DFT results

Crystal	Symmetry	Case	observed	Functional	Remark	Result
Ga3AlN3P	P3m1, #156	-	-	LAK	-	theoretical band gap 0.00 eV
MgPt2Zn2Ga2	R-3m	-	-	DFT-LDA	doubtful: it includes the strain energy of another functional's geometry	energy of formation -0.53 eV/atom
Ga3P2As	P3m1, #156	+3% biaxial strain in the (0001) plane	-	MACE-MPA-0+D3(BJ) (machine-learned potential)	-	volume 22.0 Å³/atom
LaHf2NbO8	I-4, #82	-	-	r2SCAN meta-GGA	-	volume 12.4 Å³/atom
Sr2BiSbO6	R-3	-	-	DFT (PBEsol)	-	elastic Debye temperature 337.8 K
ordered Cd0.25Zn0.75Se0.75Te0.25	P3m1, #156	-	-	WC	-	elastic constant C11 80.62 GPa; elastic constant C12 48.02 GPa; elastic constant C13 41.59 GPa; elastic constant C33 108.7 GPa
VW2TiSi8	P4/mmm	-	-	DFT (PBEsol)	-	volume 13.3 Å³/atom
MgHfGa2	P4/mmm	-	-	DFT (PBEsol)	-	bulk modulus 94 GPa
chalcopyrite CuGaS2	I-42d, #122	+1.5% biaxial strain in the (001) plane, other dimensions held	unstrained CuGaS2 (I-42d): band gap 2.47 eV (295 K, E0(A) transition)	r²SCAN0	-	theoretical band gap 2.97 eV
WPt2Cu	P4/mmm, #123	-	-	HSE06 hybrid DFT	-	lowest optical phonon at the zone centre (negative if imaginary) 103.4 cm⁻¹
wurtzite AlN	P63mc	-	formation enthalpy -76.1 kcal/mol (298 K, dissociation pressure)	HSE06 hybrid DFT	doubtful: it includes the strain energy of another functional's geometry	energy of formation -1.56 eV/atom
ordered In0.75Ga0.25Sb0.25As0.75	Amm2, #38	+2.4% biaxial strain in the (100) plane	-	r2SCAN meta-GGA	without LO-TO splitting	top optical phonon 215 cm-1
ordered PbCdS1.5Te0.5	Pm, #6	-	-	SevenNet-0 (machine-learned potential)	without LO-TO splitting	top optical phonon 256 cm-1
AgBC4PN3	R3m, #160	-	-	PET-OMAD-S (machine-learned potential)	-	volume 20.2 Å³/atom
HfZrNbN2	R3m, #160	-	-	PET-OMAD-S (machine-learned potential)	-	volume 13.3 Å³/atom
In2Al4N3As3	P3m1, #156	-	-	DFT (PBEsol)	-	bulk modulus 93 GPa
VW3	Fm-3m, #225	-	-	HSE06 hybrid DFT	-	density of states within about 0.2 eV of the Fermi level 0.324 states/eV per atom; mean Fermi velocity 8.526 10⁵ m/s
Hf2AlN3	Immm, #71	-	-	DFT-LDA	doubtful: it includes the strain energy of another functional's geometry	energy of formation -1.84 eV/atom
Cu3Au-type Pt3Mg	-	-	-	MACE-MPA-0 (machine-learned potential)	without LO-TO splitting	top optical phonon 245 cm-1
Ni2CoIn3	Cmmm, #65	-	-	r²SCAN+rVV10	-	energy of formation -0.09 eV/atom
SrCa2NP	P4/mmm	-	-	HSE12	-	theoretical band gap 1.46 eV
Ta2O5	Pmmn	-	Ta2O5 (Amm2): band gap 4.0 eV (powder, diffuse reflectance)	TASK	-	theoretical smallest direct gap 4.035 eV
ordered Sn0.5Ge0.5	R-3m, #166	at 1 GPa	-	r2SCAN meta-GGA	-	density of states within about 0.2 eV of the Fermi level 0.134 states/eV per atom
ordered Mg0.4Cd0.2Zn0.4S	I-4m2, #119	+3% biaxial strain in the (001) plane	-	DFT (PBEsol)	-	energy relative to the unstrained cell 7.268 meV/atom; mean in-plane stress, positive in tension 1.750 GPa